First-principles data

chalcopyrite zinc silicon arsenide in I-42d, at 1.5 GPa / PBEsol+D3 / volume 20.5 Å³ per atom
Au1 Pd2 Zn3 in P4/mmm, at 2.5 GPa / HSE06 / volume 14.5 Å³ per atom
C1 N4 Si2 in Aea2, -0.5% biaxial strain in the (001) plane / GFN1-xTB (tight binding) / volume 14.2 Å³ per atom
Os1 P4 Ru1 in P2/m / PBEsol / volume 14.4 Å³ per atom
monoclinic LiMnO2 in C2/m / MS-PBEl (remark: not the ground state) / volume 9.5 Å³ per atom [lab value: LiMnO2 (Pmmn): volume = 9.23 Å³/atom (diffraction)]
Ca2ZnSi in Amm2 / optB88-vdW / volume 24.8 Å³ per atom
Al1 In1 N4 Y2 in P3m1 / r2SCAN / volume 15.6 Å³ per atom
barium zincate in Cmcm, -1.5% biaxial strain in the (001) plane / PET-OMAD-S (machine-learned potential) / volume 15.0 Å³ per atom [lab value: unstrained BaZnO2 (P3121): volume = 17.00 Å³/atom (diffraction)]
Ru1 Ta5 in C2/m, +3% uniaxial strain along [010] / BEEF-vdW / volume 17.6 Å³ per atom
ilmenite-type MnNiO3 in R-3, -2% biaxial strain in the (0001) plane / PET-OMat-S (machine-learned potential) / volume 9.7 Å³ per atom
Mo1 Pd4 in I4/m / r2SCAN / volume 14.8 Å³ per atom
Au4 Ga4 La1 Sc2 Y1 in C2/m / PET-OMAD-S (machine-learned potential) / volume 19.8 Å³ per atom
HZO in Cmmm, at 12 GPa / PET-OMAD-S (machine-learned potential) / volume 11.9 Å³ per atom
Pb5 Se3 Sn1 Te3 in P3m1 / GFN1-xTB (tight binding) / volume 27.2 Å³ per atom
C1 Ca1 Ni1 in P4_2/mmc / PBEsol / volume 15.4 Å³ per atom
Sc3CuAl2 in P4/mmm / PBEsol / volume 18.2 Å³ per atom
As1 Bi1 Sb2 Y4 in Cmmm / optB88-vdW / volume 29.2 Å³ per atom
Ag1 Al1 Au1 In1 S2 Se2 in C2 / OFR2 / volume 23.8 Å³ per atom
LiNbO3-type ZnSnO3 in R3c, +1% biaxial strain in the (11-20) plane / rigid-ion Morse (force field) / volume 11.2 Å³ per atom
Ba1 Cu2 Mg2 in I4/mmm, +1.5% uniaxial strain along [001] / r2SCAN / volume 23.7 Å³ per atom
Bi1 Na1 O6 Zr2 in Imm2 / MACE-MPA-0 (machine-learned potential) / volume 13.9 Å³ per atom
In2 N1 P1 in P3m1 / GAM / volume 21.3 Å³ per atom
Sc4PAsSb2 in P2/m / BEEF-vdW / volume 22.6 Å³ per atom
Cd5 S1 Se3 Te1 in R3m / r2SCAN / volume 29.3 Å³ per atom